First-principles data

Compound, Symmetry, Case, Method, Remark, Result, lab value
spinel N₄Zr₃, -, -, PET-MAD-S 1.6 (machine-learned potential), -, volume 13.6 Å³ per atom, N4Zr3 (I-43d): volume 10.94 Å³/atom (diffraction)
CaO₂STi, P4/mmm, -, DFT (PBEsol), -, electron effective mass 0.43 electron masses, -
GaAlSb2, C2/m, -, r2SCAN meta-GGA, -, density of states within about 0.2 eV of the Fermi level 0.323 states/eV per atom; mean Fermi velocity 10.56 10⁵ m/s, -
Si₄Ti₃W, Pm, -, PET-OMat-S (machine-learned potential), -, shear modulus (Hill average) 96.69 GPa; Young's modulus (Hill average) 242.3 GPa, -
AsHg₃P, P6̄m2, -, SCAN, -, density of states within about 0.2 eV of the Fermi level 0.279 states/eV per atom, -
GePd₂Si, Pmn2₁, +3% uniaxial deformation along [010], DFT (PBE), -, longest distance from Si to its first shell of neighbours 2.941 Å; mean transverse strain -1.120 %, -
HfO₉Pb₃TiZr, P3m1, (0001) plane strained biaxially by +2%, DFT (PBEsol), -, "hole mass (harmonic mean over directions) 0.700 m_e; energy relative to the unstrained cell 9.161 meV/atom; mean in-plane stress, positive in tension 5.550 GPa", -
HfN₄Nb₃, Pmm2, -, PET-MAD-S 1.6 (machine-learned potential), -, lowest optical phonon at the zone centre (negative if imaginary) 154.6 cm⁻¹, -
CoFe₆Mn, P4/mmm, "P4/mmm-ordered, unlike-pair fraction 0%", r2SCAN+rVV10, -, magnetic moment 2.64 μB per atom, -
Cr₂O₉SrTi₂, Pmmn, -, PBE+U, -, volume 12.5 Å³ per atom, -
AlInN₂, R3̄m, -, DFT-LDA, -, calculated smallest direct gap 1.718 eV, "Al0.5In0.5N (alloy, wurtzite, P63mc): optical gap 2.56 eV (film, sputtered on sapphire, degenerate n-type 10^20-10^21 cm-3, Burstein-Moss shifted)"
CsCl-type CdLa, -, -, WC, -, calculated band gap 0.00 eV, -
ZrNbO4, P4/mmm, +1.6% uniaxial strain along [001], DFT-LDA, -, volume 10.4 Å³ per atom, -
AgCr₂CuS₈Ti₂, Imm2, +2% uniaxial deformation along [100], r2SCAN meta-GGA, -, volume 18.5 Å³ per atom, -
BiO₆Pb₂V, P4/mmm, 3 GPa, HSE06 hybrid DFT, not the ground state, calculated band gap 0.00 eV, -
B11 AgTi, -, -, EAM (force field), -, volume 17.7 Å³ per atom, AgTi (P4/mmm): volume 17.17 Å³/atom (diffraction)
GaAl2BAs4, Pmm2, -, MACE-MPA-0 (machine-learned potential), -, lowest optical phonon at the zone centre (negative if imaginary) 72.95 cm⁻¹, -
Mg2Zn2TeSe3, Fmm2, -, PET-OMat-S (machine-learned potential), -, formation energy -0.88 eV per atom, -
tetragonal GeO₂, -, (001) plane strained biaxially by -1%, GW (G0W0 from PBEsol), -, calculated smallest direct gap 3.809 eV, "unstrained GeO2 (rutile, P42/mnm): band gap 4.68 eV (10 K, optical absorption)"
IrO2, P42/mnm, -, PET-MAD-S 1.6 (machine-learned potential), -, volume 10.6 Å³ per atom, volume 10.68 Å³/atom (diffraction)
CaO₆Sn₂Sr, Amm2, -, DFT (PBEsol), -, energy relative to the P4/mmm structure -9.60 meV/atom, -
CoNi3Si8, Cmmm, -, DFT (PBE), -, longest distance from Si to its first shell of neighbours 2.723 Å, -
rhombohedral KNbO₃, -, -, HSE06 hybrid DFT, -, calculated smallest direct gap 4.934 eV, -
GeN₂OSi, Cm, (001) plane strained biaxially by -1.5%, DFT (PBEsol), without LO-TO splitting, highest zone-center phonon 935 cm⁻¹, -